Calculated properties

When MoP in P3m1, No. 156 is calculated with GGA-PBE, the lattice parameter along the a axis is 3.241 angstrom and the c-axis length is 3.195 angstrom.
Measurements on CuO2Sr (Cmcm) find a = 3.574, b = 16.332, c = 3.911 Å (orthorhombic, zigzag Cu-O chains, powder X-ray diffraction, on the paper's own axes) and a density of 5.32 g/cm³ (single crystal, X-ray density). We ran GGA-PBE on CuO<sub>2</sub>Sr in Cmcm, No. 63 and found that its lattice parameter along the a axis is 3.658 angstrom, its b-axis length is 16.24 angstrom, its c-axis length is 3.988 angstrom, its mass density is 5.135 g/cc, its avg. NN distance r<sub>NN</sub> is 2.055 angstrom and its minimum distance between any two atoms is 1.908 angstrom.
When As substituting for Se (site 5 of 5) in Pt3SSe5 in Cm (1 in 15) is calculated with rev-vdW-DF2, the substitution energy E<sub>sub</sub> is 0.13 eV.
We ran revTPSS on Hf3TiC4 in Cmmm (remark: doubtful: it includes the strain energy of another functional's geometry) and found that its ΔE<sub>f</sub> is -1.06 eV/atom.
When Ag2CuAl3 in P3m1 is calculated with GGA-PBE, the density of states within about 0.4 eV of the Fermi energy is 0.310 states/eV per atom.
We ran rVV10 on As incorporated on the Te sublattice (site 3 of 4) in MoTe<sub>4</sub>W in P-3m1, No. 164 (site fraction 1/24) and found that its substitution energy E<sub>sub</sub> is 0.59 eV.
When the (0 0 1) face of LiO<sub>2</sub>Ti in I4<sub>1</sub>/amd, No. 141 (4.2 Å thick layer) is calculated with LDA (remark: doubtful: it includes the strain energy of another functional's geometry), the surface energy γ is 1.16 J/m2.
We ran WC on HOZr in F-43m, No. 216 (remark: doubtful) and found that its density of states within about 0.4 eV of the Fermi energy is 0.696 states/eV per atom.
We ran GGA-PBE on CuGaSSe in P3m1, No. 156 and found that its density of states within about 0.4 eV of the Fermi energy is 0.263 states/eV per atom.
When Zn incorporated on the As sublattice (site 1 of 2) in As<sub>4</sub>BaPd<sub>4</sub>Sr in C2/m, No. 12 (site fraction 1/12) is calculated with GGA-PBE, the substitution energy E<sub>sub</sub> is 0.45 eV.
We ran HSE06@PBE on the (11-20) face of Se<sub>2</sub>SnSr in R-3m, No. 166 (8.8 Å thick layer) and found that its calculated E<sub>g</sub>^dir is 2.118 eV.
We ran PET-MAD-S 1.6 (machine-learned potential) on the (010) surface of Ba2Ge in Pnma (8.2 Å film) and found that its surface energy γ is 0.51 J/m2.